At the r²SCANh level, jeppeite (potassium hexatitanate) shows a static dielectric constant ε0 of 31.7.

At the r²SCAN+rVV10 level, Be2TeS in I-42d shows a formation energy per atom of -0.78 eV atom⁻¹.

According to DFT-r2SCAN, orthorhombic perovskite calcium iridate has an incompressibility of 194 GPa. Experiment gives CaIrO3 (Pnma) a bulk modulus of 198 GPa (single crystal, single-crystal compression to 8 GPa).

At the r²SCAN+rVV10 level, AsSe2 in C2 shows a shear elastic modulus of 9 GPa and a tensile modulus of 24 GPa.

According to DFT-r2SCAN, CaGaO(BO3) in Ccc2 (temperature: 300, grain: 20) has a lattice thermal conductivity along the most conductive direction at 300 K (BTE, r2SCAN) of 4.08 W/mK, an average lattice thermal conductivity κL at 300 K without isotope scattering (Boltzmann transport equation, r2SCAN) of 3.45 W/mK, a Γ_4ph/Γ_total of heat-carrying phonons at 300 K (r2SCAN, BTE) of 16.1 %, a cutoff MFP giving half of the total lattice thermal conductivity at 300 K by the BTE with the r2SCAN meta-GGA of 41.3 nm, a phononic thermal conductivity κph parallel to the crystallographic a axis at 300 K from the BTE at the r2SCAN level of 3.28 W/mK and a component of the lattice thermal conductivity tensor along b at 300 K (DFT-r2SCAN, BTE) of 2.95 W/mK.

According to an optimally tuned hybrid (PBE-based), ilmenite-type lithium metaarsenate in R-3 has a tuned short-range exact-exchange mixing parameter of 27.0 % and a Wannier function spread (tuning orbital) of 0.82 Å².

At the HSEsol level, NiAs-type MgTe in P63/mmc shows a formation energy per atom of -1.01 eV atom⁻¹. Experiment gives MgTe (phase not stated) a formation enthalpy of -50 kcal/mol (298 K).

At the DFT-HSE06 level, TiGeO4 in P-421m shows a calculated bandgap energy of 3.30 eV.